With DFT-HSE06, we obtain for Sr3Al2MoO9 in P-3m1 a high-frequency dielectric constant of 4.28, a refractive index n of 2.07, a double refraction of 0.004, a below-bandgap Fresnel reflectance of 0.121 and an electronic dipole polarizability of 21.2 Å³ per formula unit.
With DFT-r2SCAN, we obtain for BaAg2SiSeS3 in P1 a high-frequency dielectric constant of 5.81, an ε_ionic of 6.05, a refractive index n of 2.41, a double refraction of 0.172, a below-bandgap Fresnel reflectance of 0.171 and an electronic dipole polarizability of 28.3 Å³ per formula unit.
Calculations on CaHfSiO5 in C2/c with DFT-r2SCAN (remark: has imaginary modes) yield a high-frequency dielectric constant of 3.34, a refractive index n of 1.83, a double refraction of 0.067, a below-bandgap Fresnel reflectance of 0.086, an electronic dipole polarizability of 10.6 Å³ per formula unit and a highest LO frequency of the IR-active modes of 1005 cm⁻¹.
With DFT-HSE06, we obtain for PbNi3(P2O7)2 in P21/c, no. 14 a high-frequency dielectric constant of 3.19, a refractive index n of 1.79, a double refraction of 0.030, a below-bandgap Fresnel reflectance of 0.080 and an electronic dipole polarizability of 25.3 Å³ per formula unit.
Calculations on bismuth magnesium titanate (Bi2MgTiO6) in P1, no. 1 with DFT-r2SCAN yield a high-frequency dielectric constant of 4.96, an ε_ionic of 31.2, a refractive index n of 2.23, a double refraction of 0.162, a below-bandgap Fresnel reflectance of 0.145 and an electronic dipole polarizability of 18.6 Å³ per formula unit.
Calculations on Ba6SeS5 in C2/m, no. 12 with r2SCAN and r2SCAN+rVV10 yield a high-frequency dielectric constant of 4.48, an ε_ionic of 8.12, a refractive index n of 2.12, a double refraction of 0.000, a below-bandgap Fresnel reflectance of 0.128 and an electronic dipole polarizability of 51.1 Å³ per formula unit.
With r2SCAN and r2SCAN+rVV10, we obtain for ammonium metaarsenite (NH4AsO2) in P21/c, no. 14 a high-frequency dielectric constant of 3.14, an ε_ionic of 4.18, a refractive index n of 1.77, a double refraction of 0.162, a below-bandgap Fresnel reflectance of 0.078 and an electronic dipole polarizability of 7.34 Å³ per formula unit.
Calculations on zinc trifluoromethanesulfonate (ZnC2S2O6F6) in R-3, no. 148 with r2SCAN and r2SCAN+rVV10 yield a high-frequency dielectric constant of 2.26, an ε_ionic of 1.67, a refractive index n of 1.50, a double refraction of 0.025, a below-bandgap Fresnel reflectance of 0.040 and an electronic dipole polarizability of 14.8 Å³ per formula unit.
With r2SCAN and HSE06, we obtain for CuSc2B4O10 in P21/c, no. 14 a high-frequency dielectric constant of 3.65, an ε_ionic of 7.78, a refractive index n of 1.91, a double refraction of 0.068, a below-bandgap Fresnel reflectance of 0.098 and an electronic dipole polarizability of 16.0 Å³ per formula unit.
With DFT-HSE06, we obtain for CsAgNpS3 in Cmcm, no. 63 a high-frequency dielectric constant of 5.40, a refractive index n of 2.32, a double refraction of 0.487, a below-bandgap Fresnel reflectance of 0.159 and an electronic dipole polarizability of 23.0 Å³ per formula unit.
With DFT-r2SCAN, we obtain for La3Bi5O12 in I-43m, no. 217 a high-frequency dielectric constant of 4.70, an ε_ionic of 14.2, a refractive index n of 2.17, a double refraction of 0.000, a below-bandgap Fresnel reflectance of 0.136 and an electronic dipole polarizability of 48.3 Å³ per formula unit.
Calculations on K2TiHF7 in P21/m, no. 11 with DFT-r2SCAN yield a high-frequency dielectric constant of 2.08, a refractive index n of 1.44, a double refraction of 0.037, a below-bandgap Fresnel reflectance of 0.033, an electronic dipole polarizability of 10.1 Å³ per formula unit and a highest LO frequency of the IR-active modes of 3305 cm⁻¹.
Calculations on AgSn2TeS3 in R-3m, no. 166 with r2SCAN and r2SCAN+rVV10 (remark: has imaginary modes) yield a high-frequency dielectric constant of 9.53, a refractive index n of 3.09, a double refraction of 0.270, a below-bandgap Fresnel reflectance of 0.261, an electronic dipole polarizability of 31.8 Å³ per formula unit and a highest LO frequency of the IR-active modes of 315 cm⁻¹.
With DFT-r2SCAN, we obtain for Na4RuH6 in R-3c a high-frequency dielectric constant of 3.48, an ε_ionic of 6.63, a refractive index n of 1.87, a double refraction of 0.015, a below-bandgap Fresnel reflectance of 0.091 and an electronic dipole polarizability of 14.4 Å³ per formula unit.
Calculations on K2MnU3O11 in R-3c, no. 167 with r2SCAN+U and HSE06 yield a high-frequency dielectric constant of 4.28, an ε_ionic of 15.7, a refractive index n of 2.07, a double refraction of 0.160, a below-bandgap Fresnel reflectance of 0.121 and an electronic dipole polarizability of 31.1 Å³ per formula unit.
Calculations on Zn2SnO4 in Cmmm with DFT-HSE06 yield a high-frequency dielectric constant of 3.91, a refractive index n of 1.98, a double refraction of 0.066, a below-bandgap Fresnel reflectance of 0.108 and an electronic dipole polarizability of 9.63 Å³ per formula unit. As measured, Zn2SnO4 (Fd-3m) has an electronic permittivity of 4.06 (film, optical reflectance) and a refractive index of 2.
With DFT-r2SCAN, we obtain for Tb3WO6(BO3) in P63, no. 173 a high-frequency dielectric constant of 4.13, an ε_ionic of 10.6, a refractive index n of 2.03, a double refraction of 0.027, a below-bandgap Fresnel reflectance of 0.116 and an electronic dipole polarizability of 20.3 Å³ per formula unit.
Calculations on CuGaGeS4 in I-4 with DFT-r2SCAN yield a high-frequency dielectric constant of 7.03, an ε_ionic of 2.52, a refractive index n of 2.65, a double refraction of 0.057, a below-bandgap Fresnel reflectance of 0.205 and an electronic dipole polarizability of 22.5 Å³ per formula unit.
With r2SCAN+U and HSE06, we obtain for SrCo(AsO4)(OH) in P212121, no. 19 a high-frequency dielectric constant of 3.17, an ε_ionic of 5.15, a refractive index n of 1.78, a double refraction of 0.020, a below-bandgap Fresnel reflectance of 0.079 and an electronic dipole polarizability of 10.6 Å³ per formula unit.
Calculations on BFO (BiFeO3) in Pm, no. 6 with r2SCAN+U and HSE06 yield a high-frequency dielectric constant of 5.62, a refractive index n of 2.37, a double refraction of 0.186, a below-bandgap Fresnel reflectance of 0.165, an electronic dipole polarizability of 9.81 Å³ per formula unit and a highest LO frequency of the IR-active modes of 699 cm⁻¹. Measurements on BiFeO3 (R3c) find a refractive index of 2.91 (at 1550 nm, 298 K, polycrystalline film, graded-index model, spectroscopic ellipsometry). Measurements on BiFeO3 (R3c) find a size of the birefringence of 0.34 (at 550 nm, optically negative, 297 K, retardation measured on an oblique cut).
With DFT-r2SCAN, we obtain for SrTaAsO6 in P312, no. 149 a high-frequency dielectric constant of 3.61, an ε_ionic of 9.85, a refractive index n of 1.90, a double refraction of 0.271, a below-bandgap Fresnel reflectance of 0.096 and an electronic dipole polarizability of 13.5 Å³ per formula unit.
With r2SCAN+U, we obtain for CoGaTeO6 in P42nm, no. 102 a high-frequency dielectric constant of 5.17, an ε_ionic of 5.83, a refractive index n of 2.27, a double refraction of 0.176, a below-bandgap Fresnel reflectance of 0.151 and an electronic dipole polarizability of 12.5 Å³ per formula unit.
Calculations on SrCl2·2H2O in C2/c, no. 15 with r2SCAN and r2SCAN+rVV10 yield a high-frequency dielectric constant of 2.72, an ε_ionic of 3.98, a refractive index n of 1.65, a double refraction of 0.066, a below-bandgap Fresnel reflectance of 0.060 and an electronic dipole polarizability of 10.2 Å³ per formula unit. In experiments on it, the refractive index is 1.594 (at 589 nm).
Calculations on Ba2Cu3VS6 in C2/c with DFT-r2SCAN yield a high-frequency dielectric constant of 7.98, an ε_ionic of 10.3, a refractive index n of 2.83, a double refraction of 0.305, a below-bandgap Fresnel reflectance of 0.228 and an electronic dipole polarizability of 44.0 Å³ per formula unit.